Calculated properties

With PET-OMAD-S (machine-learned potential), we obtain for lithium tin arsenide (LiSnAs) in No. 186 (remark: doubtful: it relaxed to a cell whose proportions differ from the given one's by over 8%) a softest optical mode frequency at q = 0 (negative if unstable) of 70.06 cm^-1.
With SevenNet-l3i5 (machine-learned potential), we obtain for HHgOF in No. 62 a softest optical mode frequency at q = 0 (negative if unstable) of -39.14 cm^-1.
With HSE06+BSE, we obtain for Li2O in Pnma a binding energy of the lowest zero-momentum exciton of 0.933 eV, an E_X (lowest bright state) of 6.474 eV and an index of refraction n at a wavelength of 589 nm accounting for electron-hole attraction of 1.810. When Li2O (antifluorite (C1), Fm-3m) is measured, the refractive index is 1.644 (at 589 nm).
With r2SCAN, we obtain for Cu₂AlGaSTe₃ in No. 1 (remark: doubtful) an ε(0) of 11.4.
Calculations on cubic titanium disulphide with GFN1-xTB (tight binding) yield an atomic volume of 18.8 A^3/atom. Experimentally, TiS2 (C2/m) has a volume of 39.12 Å³/atom (diffraction).
With LDA (VWN), we obtain for ZrTaNb in I4mm (on the lattice of TiTaNb) an average DOS within approximately ±0.2 eV of the Fermi level of 1.484 states/eV per atom and a ⟨v_F⟩ of 3.787 10⁵ m/s.
With HISS, we obtain for In₂Ga₂BAs₅ in No. 119 (+3% uniaxial strain along [110]) a calculated E_g of 0.82 eV.
With r2SCAN, we obtain for cadmium mercury zinc selenide (Cd₂Hg₂ZnSe₅) in No. 8 (-0.75% biaxial strain in the (001) plane) a maximum distance from Cd to its first-shell neighbors of 2.654 Å and a (001) out-of-plane strain of 0.921 %.
Calculations on GaAl3P3Sb in R3m with optPBE-vdW yield an atomic volume of 23.1 A^3/atom.
Calculations on Cs3F2Cl in P-3m1 with SevenNet-0+D3(BJ) (machine-learned potential) yield a softest optical mode frequency at q = 0 (negative if unstable) of 38.29 cm^-1.
Calculations on the Nb-Mo-Ru-Rh compound Nb₃Mo₃RuRh in No. 25 with HSE06 yield an atomic volume of 15.8 A^3/atom.
With HSEsol, we obtain for the Ta-Nb-Mo-W compound Ta₄Nb₂Mo₃W₃ in No. 139 an average DOS within approximately ±0.4 eV of the Fermi level of 0.610 states/eV per atom.
Calculations on the Ta-Ni-Pt compound Ta₆NiPt₃ in No. 38 (+1.5% biaxial strain in the (100) plane) with HSE12s yield an average DOS within approximately ±0.2 eV of the Fermi level of 0.633 states/eV per atom, an energy relative to the unstrained structure of 9.241 meV atom⁻¹ and a mean biaxial stress (tension positive) of 5.708 GPa.
With PET-OMat-S (machine-learned potential), we obtain for the Nb-Cu compound NbCu₃ in No. 129 a c44 of 76.72 GPa, a Poisson's ratio (Hill) of 0.374, a longitudinal wave velocity of the polycrystalline aggregate of 4.810 km s⁻¹, an isotropic aggregate V_S of 2.161 km s⁻¹ and a Debye characteristic temperature from elastic data of 304.5 K.
Calculations on calcium scandium boride (CaScB₄) in No. 191 with PET-OMat-S (machine-learned potential) yield a Hill shear modulus of 139.5 GPa, an isotropic Young's modulus in the Voigt–Reuss–Hill (VRH) scheme of 315.9 GPa, a c11 of 374.3 GPa, a c12 of 54.93 GPa, a c13 of 29.35 GPa and a c33 of 319.6 GPa.
Calculations on cadmium tin zinc telluride (CdSn₂ZnTe₄) in No. 12 with HSE06 yield a calculated E_g of 0.00 eV.